First-principles data

Formula, Symmetry, Case, Method, Remark, Result, expt.
alpha-TeO₂, "P4₁2₁2, No. 92", "[110] axis strained by -3.6%, remaining dimensions unchanged", GGA-PBE, -, mean electron mass 0.65 electron masses, -
ZrSeTe, "P-6m2, No. 187", "[11-20] axis strained by +2%, remaining dimensions unchanged", LDA, -, "energy relative to the unstrained cell 2.348 meV/atom; uniaxial stress, positive in tension 1.666 GPa", -
CSi3, R3m, +1.2% biaxial strain in the (0001) plane, GFN1-xTB (tight binding), -, "density of states within about 0.2 eV of the Fermi level 0.072 states/eV per atom; energy relative to the unstrained cell 2.684 meV/atom; mean in-plane stress, positive in tension 2.361 GPa", -
NbSnH₄, "R-3m, No. 166", keeping the TiNbH₄ lattice, r²SCAN, -, density of states within about 0.2 eV of the Fermi level 0.377 states/eV per atom, -
ReMoTe₄, "C2/m, No. 12", uniaxial strain ∥ [010]: -1.2%, rev-vdW-DF2, -, longest distance from Re to its first shell of neighbours 2.994 Å; mean transverse strain 0.550 %, -
InZr₂Hf, "Fm-3m, No. 225", -, GGA-PBE, without LO-TO splitting, top optical phonon 166 cm⁻¹, -
Ba₅P₄, "Pnma, No. 62", uniaxial strain ∥ [001]: -0.8%, GGA-PBEsol, -, "hole mass (harmonic mean over directions) 0.644 m_e; energy relative to the unstrained cell 0.377 meV/atom; uniaxial stress, positive in tension -0.462 GPa", -
Ga₄Mn, "Im-3m, No. 229", "(001) biaxial strain, ε∥ = +2.4%, ε⊥ = 0", GGA-PBEsol, -, mean distance to the nearest neighbour 2.435 Å; shortest distance from Mn to its first shell of neighbours 2.435 Å; longest distance from Mn to its first shell of neighbours 2.435 Å, -
ZnSe, -, -1% equibiaxial strain in (001), GGA-PBEsol, -, volume 22.2 Å³ per atom, unstrained ZnSe (F-43m): volume 22.55 Å³/atom (diffraction)
PtPdSn8, C222, -1% uniaxial strain along [100], GGA-PBE, -, "density of states within about 0.2 eV of the Fermi level 0.350 states/eV per atom; energy relative to the unstrained cell 0.765 meV/atom; uniaxial stress, positive in tension -0.937 GPa", -
Ta, Fm-3m, -, WC, -, density of states within about 0.2 eV of the Fermi level 1.202 states/eV per atom; mean Fermi velocity 5.740 10⁵ m/s, -
AlGaSc₂N₄, "Cm, No. 8", -, WC, -, mean electron mass 0.40 electron masses, -
SnZnLi₂S₄, "I-42m, No. 121", uniaxial strain ∥ [100]: +1.5%, PET-OMAD-S (machine-learned potential), -, volume 20.8 Å³ per atom, -
Al₈MoLa₂, "P4/mmm, No. 123", -, MACE-MPA-0 (machine-learned potential), -, volume 20.9 Å³ per atom, -
V₂Se₅, "I4/mmm, No. 139", at 1.5 GPa, GGA-PBEsol, -, change in volume -3.181 %, -
AlGa₂P₃, "I-4m2, No. 119", -, r2SCAN+D3(BJ), -, transverse speed of sound in a polycrystal 3.936 km/s; elastic Debye temperature 476.9 K, -